{"compound": "rocksalt GeSe", "method": "r²SCAN", "atomic volume [Å3/atom]": 22, "experiment": "GeSe (Pnma): volume = 22.57 Å³/atom (diffraction)"}
{"compound": "hexagonal Tl3ClBr2", "space_group": "P-6m2", "system": "+2.25% [0001]/[1-100] shear strain", "method": "GGA-PBE", "calculated minimum vertical band gap [eV]": 1.838}
{"compound": "Cu2InScO4", "space_group": "P2/m", "method": "r2SCAN+rVV10", "calculated E_g [eV]": 1.7}
{"compound": "cubic LiCoSc2", "space_group": "Fm-3m", "system": "fixed LiRhSc2 cell", "method": "GGA-PBEsol", "mean density of states in a window of roughly ±0.2 eV centred on E_F [states/eV per atom]": 0.691, "Fermi velocity averaged over the Fermi surface [10⁵ m/s]": 3.589, "largest local magnetic moment (spin contribution) [μ_B]": 0.000}
{"compound": "tetragonal HfZrO4", "space_group": "P-4m2", "system": "at 2 GPa", "method": "GGA-PBE", "remark": "doubtful", "hole eff. mass (directional harmonic avg.) [m_e]": 1.596}
{"compound": "tetragonal Fe2Co3Ni3", "space_group": "P4mm", "system": "(001)-plane biaxial strain: +3%", "method": "GGA-PBEsol", "unit-cell parameter a [Å]": 3.592, "c [Å]": 6.705, "mass density [g/cc]": 8.919, "⟨d_NN⟩ [Å]": 2.446, "shortest Ni–neighbor distance in the first coordination shell [Å]": 2.454, "distance from Ni to its farthest first-shell neighbor [Å]": 2.540}
{"compound": "cubic B4N3P", "space_group": "P-43m", "method": "PET-OMAD-S (machine-learned potential)", "atomic volume [Å3/atom]": 7}
{"compound": "monoclinic TaCrP8", "space_group": "C2", "system": "(001)-plane biaxial strain: +1%", "method": "GGA-PBEsol", "atomic volume [Å3/atom]": 16}